{"formula": "CsNa2TaSe3O", "sg": "Cm", "xc": "PET-OMat-S (machine-learned potential)", "volume [Å³ per atom]": 30.5}
{"formula": "tin selenide (Sn₅Se₆)", "sg": "R3̄m, no. 166", "case": "biaxial ε_∥ = +1%, (0001) plane", "xc": "rev-vdW-DF2", "volume [Å³ per atom]": 27.0}
{"formula": "niobium molybdenum germanide (Nb₄MoGe₃)", "sg": "I4/mcm, no. 140", "xc": "PBEsol", "formation energy per atom [eV/atom]": -0.51}
{"formula": "Sc3In2N5", "sg": "Immm", "case": "+1.5% biaxial strain in the (100) plane", "xc": "r2SCAN", "remark": "without LO-TO splitting", "ω_max(Γ) [cm⁻¹]": 604}
{"formula": "Ru2CoAl2", "sg": "I4/mmm", "xc": "PBEsol+SOC", "total magnetic moment per atom [μ_B/atom]": 0.54}
{"formula": "Ti₄Ru₂NiAl₉ intermetallic", "sg": "P4mm, no. 99", "case": "+2% [001] uniaxial strain", "xc": "PET-OMat-S (machine-learned potential)", "volume [Å³ per atom]": 15.1}
{"formula": "Ni₂Cu intermetallic", "sg": "P3̄m1, no. 164", "case": "biaxial ε_∥ = +1.5%, (0001) plane", "xc": "LDA (VWN)", "total magnetic moment per atom [μ_B/atom]": 0.29}
{"formula": "antifluorite Mg₂Si", "case": "+2.4% [111] uniaxial strain", "xc": "PET-MAD-S 1.6 (machine-learned potential)", "volume [Å³ per atom]": 21.5, "measured": "unstrained Mg2Si (Fm-3m): volume 21.34 Å³/atom (diffraction)"}
{"formula": "CoPt₂Ni₅ intermetallic", "sg": "I4/mmm, no. 139", "xc": "EAM (force field)", "elastic tensor component C44 [GPa]": 95.98, "VRH Poisson's ratio": 0.353, "polycrystalline longitudinal sound velocity [km s⁻¹]": 4.461, "S-wave velocity of the polycrystalline material [km s⁻¹]": 2.124, "Debye temperature from elastic wave velocities [K]": 313.6}
{"formula": "C₃H₃IN₂O₃", "sg": "P2₁/m, no. 11", "case": "external pressure of 1.5 GPa", "xc": "r²SCAN+D3(BJ)", "lowest Γ-point phonon frequency excluding acoustic modes (imaginary reported as negative) [cm⁻¹]": 45.19}
{"formula": "Al3VC2P2", "sg": "P-3m1", "xc": "PBEsol", "formation energy per atom [eV/atom]": -0.20}
{"formula": "sodium lithium lead chloride (NaLiPb₂Cl₆)", "sg": "R3, no. 146", "xc": "vdW-DF2", "volume [Å³ per atom]": 28.0}
{"formula": "RbKMnF6", "sg": "F-43m", "case": "spins tetrahedral", "xc": "PBEsol", "largest local spin magnetic moment μ_spin [μ_B]": 2.699, "energy difference ΔE with respect to the FM-initialised solution [meV per Mn atom]": -0.861}
{"formula": "gallium niobium oxide (GaNbO₄)", "sg": "P1̄, no. 2", "xc": "PBEsol", "remark": "doubtful: it relaxed to a cell whose proportions differ from the given one's by over 8%", "volume [Å³ per atom]": 12.4, "measured": "GaNbO4 (C2): volume 12.59 Å³/atom (diffraction)"}
{"formula": "nickel vanadium germanide (Ni₄V₂Ge₅)", "sg": "Ibam, no. 72", "case": "-1% [100] uniaxial strain", "xc": "PBEsol", "electronic density of states near the Fermi level (within about 0.4 eV) [states/eV per atom]": 0.696, "strain energy E_s [meV atom⁻¹]": 0.895, "σ_uniaxial (tensile > 0) [GPa]": -2.131}
{"formula": "strontium cadmium copper oxide (SrCdCu₄O₆)", "sg": "Pmm2, no. 25", "xc": "r2SCAN", "formation energy per atom [eV/atom]": -1.20}
{"formula": "hexagonal HgO", "xc": "r²SCAN+D4", "remark": "doubtful", "hole conductivity effective mass (directional harmonic mean) [mₑ]": 1.840}
{"formula": "iron cobalt aluminum carbide (Fe₂CoAlC)", "sg": "P4/mmm, no. 123", "xc": "PET-OMat-S (machine-learned potential)", "formation energy per atom [eV/atom]": -0.22}
{"formula": "CsLiFeS2", "sg": "Cmme", "case": "spins up-up-down", "xc": "HSE06", "largest local spin magnetic moment μ_spin [μ_B]": 3.406}
{"formula": "ZrTeS2", "sg": "Pm", "case": "+3% biaxial strain in the (001) plane", "xc": "HSE06+D3(BJ)", "theoretical bandgap energy [eV]": 1.00}
{"formula": "Ac₂SeH₄", "sg": "R3̄m, no. 166", "xc": "r2SCAN", "hole conductivity effective mass (directional harmonic mean) [mₑ]": 0.428, "Hill-averaged shear modulus G_H [GPa]": 40.11, "E_VRH [GPa]": 99.66, "elastic tensor component C11 [GPa]": 136.4, "elastic tensor component C12 [GPa]": 38.93}
{"formula": "HgBr3", "sg": "C2", "xc": "vdW-DF2", "remark": "doubtful: it relaxed to a cell whose proportions differ from the given one's by over 8%", "volume [Å³ per atom]": 36.6}
{"formula": "cobalt tungsten arsenide (CoWAs₂)", "sg": "P6₃/mmc, no. 194", "xc": "HSE06", "bulk modulus [GPa]": 201}
{"formula": "InSH", "sg": "Pm, no. 6", "case": "-2% [001] uniaxial strain", "xc": "HSE06+D3", "theoretical smallest direct gap [eV]": 2.755, "hole conductivity effective mass (directional harmonic mean) [mₑ]": 2.585, "strain energy E_s [meV atom⁻¹]": 1.724, "σ_uniaxial (tensile > 0) [GPa]": -1.208}